Computed values

When K3NaCr2O8 in P-3m1 (+1% uniaxial strain along [0001]) is calculated with DFT (PBEsol), the volume is 16 Å³ per atom. When unstrained K3NaCr2O8 (P-3m1) is measured, the volume is 15.96 Å³/atom (diffraction). We ran DFT-LDA on trigonal In<sub>3</sub>SbAs<sub>2</sub> in P3m1 and found that its volume is 30 Å³ per atom. We ran PET-OMat-S (machine-learned potential) on Sr2MoVO6 in P4/mmm and found that its volume is 13 Å³ per atom. When trigonal ordered Hf<sub>0.5</sub>Zr<sub>0.5</sub>S<sub>2</sub> in P-3m1 (uniaxial [1-100] strain of -1.6%) is calculated with PET-OMat-S+D3(BJ) (machine-learned potential), the volume is 21 Å³ per atom. When ilmenite sodium bismuthate is calculated with DFT (PBEsol), the volume is 14 Å³ per atom. Experimentally, it has a volume of 14.31 Å³/atom (diffraction). We ran GFN1-xTB (tight binding) on In2AsP in P-4m2 (-2.4% biaxial strain in the (001) plane) and found that its volume is 27 Å³ per atom. When monoclinic H<sub>4</sub>SnN<sub>2</sub>F<sub>2</sub> in C2/m is calculated with r2SCAN+D3(BJ), the volume is 9 Å³ per atom. In experiments on H4SnN2F2 (C2/m), the volume is 9.46 Å³/atom (293 K, diffraction). We ran DFT (PBEsol) on Mg2ZrGeO6 in Pmm2 and found that its volume is 13 Å³ per atom. When monoclinic Ag<sub>3</sub>In<sub>4</sub>Sn in Pm (uniaxial [001] strain of +1%) is calculated with MACE-MPA-0 (machine-learned potential), the volume is 24 Å³ per atom. When orthorhombic CuAl<sub>5</sub> in Amm2 is calculated with EAM (force field) (remark: doubtful: it relaxed to a cell whose proportions differ from the given one's by over 8%), the volume is 16 Å³ per atom. We ran DFT (PBEsol) on α-lithium aluminate and found that its volume is 8 Å³ per atom. In the lab, LiAlO2 (P41212) shows a volume of 10.52 Å³/atom (diffraction). When tetragonal Ca<sub>2</sub>BiTaO<sub>6</sub> in P4/mmm is calculated with DFT (PBE), the volume is 15 Å³ per atom.